compound  symmetry  functional  volume per atom [Å³/atom]  lab value
EuGe2-type strontium digermanide  -  PBE  26.0  volume = 25.11 Å³/atom (diffraction)
BaSrHf2O6  P4/mmm  PBE  14.5  -